DFT results

| Compound | Space group | System | measured | Functional | Remark | Formation enthalpy [eV/atom] |
|---|---|---|---|---|---|---|
| Sc6InSnC2 | Fm-3m, cubic | - | - | PBEsol | doubtful: it includes the strain energy of another functional's geometry | -0.80 |
| ordered Sc0.4In0.2Ga0.4N | Imm2, orthorhombic | - | - | PBEsol | - | -0.84 |
| ordered In0.8Al0.2As | R3m, rhombohedral | - | - | PBEsol+D3(BJ) | doubtful: it includes the strain energy of another functional's geometry | -0.19 |
| SrPbHfRuO6 | Pmmm | - | - | PBE | - | -2.17 |
| silver pertechnetate (AgTcO4) | I41/a, tetragonal | - | - | PBE | - | -1.11 |
| CdZn2Se3 | Imm2, orthorhombic | - | - | PBEsol+D3(BJ) | - | -0.49 |
| Fe4Co | C2/c, monoclinic | - | - | r²SCAN | doubtful: it includes the strain energy of another functional's geometry | 0.62 |
| TaW3Ag | Cm, monoclinic | - | - | PET-OMAD-S (machine-learned potential) | - | 0.29 |
| ordered Ba0.5Ca0.5Al2Ga2 | Cmmm, orthorhombic | - | - | LDA | doubtful: it includes the strain energy of another functional's geometry | -0.37 |
| ordered BaSn0.5Ge2.5 | Amm2, orthorhombic | - | - | PET-OMAD-S (machine-learned potential) | - | -0.41 |
| ZnGeAsP | I212121 | - | - | r²SCAN | - | -0.25 |
| LiNbO3-type lithium tantalate | - | - | formation enthalpy = -1416 kJ/mol (rhombohedral, powder, 298 K, oxide melt solution calorimetry with thermochemical cycle) | PBEsol | doubtful: it includes the strain energy of another functional's geometry | -2.73 |
| alpha-SnO | P4/nmm | - | formation enthalpy = -68.4 kcal/mol, or -1.48 eV/atom (single crystal, 298 K) | PBE+D3 | - | -1.22 |
| CuZnS4 | P21/c | - | - | PET-OMat-S (machine-learned potential) | - | -0.23 |
| β-iron monoboride | Pnma, orthorhombic | - | formation enthalpy = -71.13 kJ/mol (298 K) | PW91 | doubtful: it includes the strain energy of another functional's geometry | -0.38 |
| InSb2Ga6Al3P12 | C2 | - | - | PBEsol | - | -0.21 |
| HfVPt5NiSi8 | Pm, monoclinic | - | - | SevenNet-l3i5 (machine-learned potential) | - | -0.62 |
| ordered Ge0.5Si0.5O2 | P-421m, tetragonal | - | - | PBEsol | - | -2.27 |
| zincblende Si0.5Ge0.5 | F-43m, cubic | - | - | r²SCAN | doubtful: it includes the strain energy of another functional's geometry | 0.02 |
| LaSc3Ge4Si4 | C222, orthorhombic | - | - | PET-OMAD-S (machine-learned potential) | - | -0.46 |
| Sc2Se2Te | R3m, rhombohedral | ultrathin sheet, layer number N = 1 | - | LDA | doubtful: it includes the strain energy of another functional's geometry | -1.54 |
| FeB-type YPt | - | - | formation enthalpy = -208 kJ/mol (powder, direct synthesis calorimetry at 1473 K) | PBE | doubtful: it includes the strain energy of another functional's geometry | -1.23 |
| ordered ScTa0.5Nb0.5O4 | P2, monoclinic | - | - | RPBE | - | -3.05 |
| ordered Ga0.75Al0.25As | Pm, monoclinic | - | - | PBEsol | - | -0.33 |